DFT results

- ZnCl2 in R-3m: PBE+D3(BJ) volume 21 Å³ per atom [experiment: ZnCl2 (P21/c): volume = 25.10 Å³/atom (diffraction)]
- GaSc2N3 in P-3m1: PET-OMAD-S (machine-learned potential) volume 11 Å³ per atom
- InGa2AsSb2 in P3m1: DFT-PBE volume 30 Å³ per atom
- VWSi4 in C2/m: PET-OMAD-S (machine-learned potential) volume 13 Å³ per atom
- zinc-blende AlAs in F-43m: PBEsol+D3 volume 23 Å³ per atom [experiment: volume = 22.67 Å³/atom (diffraction)]
- HfSi3O8 in Immm: DFT-r2SCAN volume 9 Å³ per atom
- elpasolite K2NaAlH6: DFT (LDA) volume 12 Å³ per atom
- FeGa2F9 in P-3m1: PET-OMat-S (machine-learned potential) volume 14 Å³ per atom
- InAl3Sb4 in Pmm2: MACE-MPA-0 (machine-learned potential) volume 31 Å³ per atom
- ScCu3In2O6 in C2/m: PET-MAD-S 1.6 (machine-learned potential) volume 13 Å³ per atom
- Cd2HgZnS2Se2 in Aem2: Stillinger-Weber (force field) volume 25 Å³ per atom
- Mo4AlCrN6 in R3: MS2 volume 9 Å³ per atom
- Cu3Ni3SeS5 in P3m1: DFT-PBEsol volume 16 Å³ per atom
- HfTiN in Cmmm: DFT-PBEsol volume 14 Å³ per atom
- YAlIn2 in P4/mmm: DFT-r2SCAN volume 23 Å³ per atom
- Bi3SbSe2Te4 in Cm: PET-OMAD-S+D3(BJ) (machine-learned potential) volume 29 Å³ per atom
- NaTaN2 in R-3m: DFT-PBEsol volume 12 Å³ per atom
- LaRhO3 in Pnma: PET-MAD-S 1.6 (machine-learned potential) volume 13 Å³ per atom [experiment: volume = 12.43 Å³/atom (294 K, diffraction)]
- Cd4SnSiO8 in P2/m: PBE+D3 volume 12 Å³ per atom
- SrPbGe2O6 in P4/mmm: MACE-MPA-0 (machine-learned potential) volume 12 Å³ per atom
- TaNbO5 in Pmn21: RPBE volume 14 Å³ per atom
- Li2NbBiO6 in R-3: MACE-MPA-0 (machine-learned potential) volume 12 Å³ per atom
- SrCH2O3Cl in C2/m: MACE-MPA-0 (machine-learned potential) volume 14 Å³ per atom
- TiWC2 in R-3m: PET-OMat-S (machine-learned potential) volume 10 Å³ per atom